Computed values

With evGW0@r²SCAN, we obtain for Au1 Sb1 Te1 (C2/c, monoclinic) a calculated band-gap energy of 0.74 eV.
With r²SCANh, we obtain for the mercury lead sulfide HgPb4S5 (R-3m, rhombohedral) a calculated band-gap energy of 1.20 eV.
With r²SCAN+rVV10, we obtain for C8H4N2 (P21/c) (at 2 GPa) a calculated band-gap energy of 3.26 eV.
With HSEsol, we obtain for the rubidium iridium oxide Rb4IrO4 (C2/m, monoclinic) a calculated band-gap energy of 1.54 eV.
Calculations on the yttrium selenide Y2Se3 (P-3m1, trigonal) (+2.25% shear strain between [1-100] and [0001]) with HSE06 yield a calculated band-gap energy of 1.80 eV.
With rev-vdW-DF2, we obtain for Cu2HgSnS4 (I-42m) a calculated band-gap energy of 0.00 eV. When it is measured, the band gap is 0.9 eV (powder, diffuse reflectance).
With HSE06, we obtain for Mo1 Nb2 Se2 Te4 (P3m1, trigonal) a calculated band-gap energy of 0.00 eV.
Calculations on ordered SrYO2I0.5Br0.5 (P4mm, tetragonal) with r2SCAN yield a calculated band-gap energy of 2.90 eV.
With HSE06, we obtain for the barium iron tantalum oxide Ba2FeTaO6 (Fm-3m, cubic) (spins parallel) a calculated band-gap energy of 2.77 eV.
With CAM-B3LYP, we obtain for Ge1 Mg1 O3 (Pbca, orthorhombic) (-2.25% biaxial strain in the (001) plane) a calculated band-gap energy of 8.47 eV. In the lab, unstrained Ge1 Mg1 O3 (Pbca) shows an optical gap of 5.68 eV (polycrystal, 295 K, diffuse reflectance).
With MS-B86bl, we obtain for C22H17N (C2, monoclinic) a calculated band-gap energy of 3.05 eV.
Calculations on Pb3SnTe4 (C2/m) (-0.5% biaxial strain in the (001) plane) with PBEsol yield a calculated band-gap energy of 0.31 eV.
Calculations on O (P42/mnm, tetragonal) with HSE06+D3 (remark: doubtful: two programs disagree under rVV10) yield a calculated band-gap energy of 4.07 eV.
With HSEsol, we obtain for the titanium chromium phosphide TiCrP (P-62m, hexagonal) (+0.8% biaxial strain in the (0001) plane) a calculated band-gap energy of 0.00 eV.
Calculations on Ag1 La1 O8 S1 Se1 (P3m1, trigonal) (-2.4% biaxial strain in the (0001) plane) with HSEsol yield a calculated band-gap energy of 4.82 eV.
Calculations on the Ni-Mo compound NiMo5 (Cmmm, orthorhombic) with GAM yield a calculated band-gap energy of 0.00 eV.
Calculations on a two-dimensional structure of ordered AlSe0.5S0.5 (on the lattice of Ga2SeS) with PBEsol yield a calculated band-gap energy of 1.96 eV.
Calculations on TiSnPtSe6 (P3m1) (+2% uniaxial strain along [1-100], other dimensions held) with HSE06+D3(BJ) (remark: doubtful) yield a calculated band-gap energy of 0.35 eV.
Calculations on the potassium barium phosphide KBaP (F-43m, cubic) with RS-DDH yield a calculated band-gap energy of 1.98 eV.
With mBJ, we obtain for Hg1 K2 Si1 Te4 (I-42m, tetragonal) (+0.75% uniaxial strain along [001]) a calculated band-gap energy of 1.38 eV.
Calculations on Na2H4ScO4Cl (P4/nmm) with evGW0@r²SCAN yield a calculated band-gap energy of 7.60 eV.
With revM06, we obtain for C6H6N2O4S (Cc, monoclinic) a calculated band-gap energy of 5.73 eV.
With PBEsol+DMFT, we obtain for V3CuN (Pm-3m) a calculated band-gap energy of 0.00 eV.
Calculations on In7 La4 Li2 Mg1 Pt2 (P1, triclinic) (-1% biaxial strain in the (001) plane) with r2SCAN yield a calculated band-gap energy of 0.00 eV.